Simulation summary

At the DFT (r2SCAN) level, CsGdHgSe₃ (Cmcm) shows a formation enthalpy of -1.43 eV atom⁻¹.
At the vdW-DF2 level, Nb shows a B0 of 155 GPa. Experimentally, it has a bulk modulus of 170.3 GPa (bcc, polycrystal, 298 K).
According to vdW-DF2, cubic SrCl₂ has a unit cell dimension a of 7.114 Å. In the lab, SrCl2 (Fm-3m) shows a = 6.977 Å (fluorite type).
According to LAK, alpha-BeSO₄ has a V/N of 11.5 Å^3/atom. When it is measured, the volume is 11.59 Å³/atom (diffraction).